Calculated properties

TlGaBi₂ intermetallic (space group P4/mmm)
functional: PET-OMAD-S (machine-learned potential)
cell volume per atom: 28 Å3/atom

spinel Co₂SiO₄
functional: PET-OMat-S (machine-learned potential)
cell volume per atom: 10 Å3/atom
experimental value: Co2SiO4 (Pnma): volume = 10.56 Å³/atom (300 K, diffraction)

Zr12MnCoTe4 (space group P-62m), +3% biaxial strain in the (0001) plane
functional: SevenNet-0 (machine-learned potential)
cell volume per atom: 22 Å3/atom

Cd₆Se₅Te (space group R3)
functional: DFT (LDA)
cell volume per atom: 28 Å3/atom

ordered CdS₀.₁₂₅Se₀.₅Te₀.₃₇₅ (space group P3m1)
functional: DFT-PBE
cell volume per atom: 32 Å3/atom

ordered Ba₀.₅Sr₀.₅TiO₃ (space group Fm3̄m)
functional: DFT-PBE
cell volume per atom: 13 Å3/atom

ZnCuIn4O8 (space group F-43m)
functional: BLYP
cell volume per atom: 14 Å3/atom

As2SeTe2 (space group R3m)
functional: PBE+D4
cell volume per atom: 26 Å3/atom

Li₂CuF₄ (lithium copper fluoride) (space group P2₁/c)
functional: PBE+D3(BJ)
cell volume per atom: 10 Å3/atom

La₂SiGeO₇ (space group Cm)
functional: DFT (r2SCAN)
cell volume per atom: 15 Å3/atom

PtNi₃Ga₄ intermetallic (space group R3), (0001) in-plane biaxial strain of +1.5%
functional: DFT-PBE
cell volume per atom: 14 Å3/atom

NbAl intermetallic (space group R3̄m)
functional: revPBE
cell volume per atom: 18 Å3/atom